{"formula": "TaAl", "sg": "P-6m2", "xc": "EAM (force field)", "remark": "doubtful: it relaxed to a cell whose proportions differ from the given one's by over 8%", "mean atomic volume [Å^3/atom]": 17.6}
{"formula": "Rh1 V1", "sg": "Pm-3m, no. 221", "xc": "GGA-PBEsol", "mean atomic volume [Å^3/atom]": 13.6, "experiment": "Rh1 V1 (P4/mmm): volume = 13.58 Å³/atom (diffraction)"}
{"formula": "FeB-type TiSi", "case": "-0.5% biaxial strain in the (001) plane", "xc": "r²SCAN", "mean atomic volume [Å^3/atom]": 14.6}
{"formula": "Al1 Ga6 La1", "sg": "P4/mmm, no. 123", "xc": "GGA-PBEsol", "mean atomic volume [Å^3/atom]": 19.6}
{"formula": "Ge1 Pt1 Si1 Ti1", "sg": "Pmn21, no. 31", "xc": "GGA-PBEsol", "mean atomic volume [Å^3/atom]": 15.7}
{"formula": "K3ZnF6", "sg": "P-1", "xc": "r²SCAN", "mean atomic volume [Å^3/atom]": 16.3}
{"formula": "Ru3 Si1", "sg": "Fm-3m, no. 225", "xc": "HSE", "mean atomic volume [Å^3/atom]": 13.5}
{"formula": "Li5 O5 V1", "sg": "C2/m, no. 12", "xc": "vdW-DF-cx", "mean atomic volume [Å^3/atom]": 9.0}
{"formula": "NiCu", "sg": "I41/amd", "xc": "r²SCAN", "mean atomic volume [Å^3/atom]": 10.9}
{"formula": "Ir2PdAl3", "sg": "P4/mmm", "xc": "r2SCAN+SOC", "mean atomic volume [Å^3/atom]": 13.7}
{"formula": "Ba1 Ge1 Mg1", "sg": "P4/nmm, no. 129", "xc": "r²SCAN", "mean atomic volume [Å^3/atom]": 28.7, "experiment": "volume = 28.42 Å³/atom (diffraction)"}
{"formula": "N3 Sc4", "sg": "I4/mmm, no. 139", "xc": "r²SCAN", "mean atomic volume [Å^3/atom]": 13.1}
{"formula": "Bi1 Ga6 N2 P2 Sb1", "sg": "P1, no. 1", "xc": "SG4", "mean atomic volume [Å^3/atom]": 19.1}
{"formula": "Ca1 Ga3 Pd2", "sg": "P6/mmm, no. 191", "xc": "BLYP", "mean atomic volume [Å^3/atom]": 19.4}
{"formula": "VCuAl", "sg": "P4/nmm", "xc": "r²SCAN", "mean atomic volume [Å^3/atom]": 13.2}
{"formula": "wurtzite MgTe", "sg": "P63mc", "xc": "BLYP", "mean atomic volume [Å^3/atom]": 36.3, "experiment": "volume = 32.42 Å³/atom (diffraction)"}
{"formula": "AuPd", "sg": "P3m1", "xc": "GGA-PBEsol", "mean atomic volume [Å^3/atom]": 15.8}
{"formula": "Ge1 Mo1 O2", "sg": "R-3m, no. 166", "case": "-1% uniaxial strain along [11-20]", "xc": "r²SCAN", "mean atomic volume [Å^3/atom]": 11.7}
{"formula": "P2 Ru1 W1", "sg": "P63/mmc, no. 194", "xc": "SOGGA", "mean atomic volume [Å^3/atom]": 13.9}
{"formula": "Ge1 Pt3 Ru3 Si2", "sg": "P-62m, no. 189", "xc": "PET-OMAD-S (machine-learned potential)", "mean atomic volume [Å^3/atom]": 14.1}
{"formula": "CaMg2Se3", "sg": "Immm", "xc": "HSE", "mean atomic volume [Å^3/atom]": 22.3}
{"formula": "Mg1 Sc2 Zr1", "sg": "Pmmm, no. 47", "xc": "PET-OMat-S (machine-learned potential)", "mean atomic volume [Å^3/atom]": 23.7}
{"formula": "Be1 O4 Se1", "sg": "I-4, no. 82", "xc": "rSCAN", "mean atomic volume [Å^3/atom]": 12.9}
{"formula": "Hf1 La1 Rh2", "sg": "P4/mmm, no. 123", "xc": "HISS", "mean atomic volume [Å^3/atom]": 19.7}